Simulation summary

A neutral Sc-on-Te antisite (site 2 of 3) in Sc4SiTe3 [P2/c] (32-atom cell, from the pure elements) was studied in DFT-PBEsol, where its formation energy equals 4.40 eV.
Within DFT-HSE06, rhombohedral Cs2SnHgBr6 [R-3] (remark: doubtful) is found to have a mean electron effective mass of 0.21 electron masses.
the monoclinic CsAlTe2 (100) surface [C2/c] (11.1 Å film) was studied in sX-LDA, where its calculated smallest direct gap equals 2.192 eV.
Within DFT-HSE06, substitutional I on the S site (IS) (site 1 of 2) in orthorhombic Cu2ZnGeS2Se2 [Pmn21] (12.5% I) is found to have a calculated widest gap near the Fermi level of 0.946 eV and a calculated gap between filled and empty levels of 0.000 eV. In experiments on Cu2ZnGeS2Se2 (alloy, I-4), the band gap is 1.69 eV (film, external quantum efficiency edge).
Within DFT-HSE06, substitutional Re on the Mo site (ReMo) in tetragonal MoPt3 [P4/mmm] (1 in 9) (remark: doubtful) is found to have a substitution energy of 0.34 eV.
Ta4AlC3 [P63/mmc] was studied in rev-vdW-DF2, where its density of states within about 0.4 eV of the Fermi level equals 0.307 states/eV per atom.
Within rev-vdW-DF2, a 2D form of rhombohedral HfZrTaSe6 [R3] (2 layers) is found to have a work function of 5.20 eV.
Within PET-OMat-S (machine-learned potential), orthorhombic Fe12GaGe3 [Imm2] is found to have a bulk modulus of 123 GPa.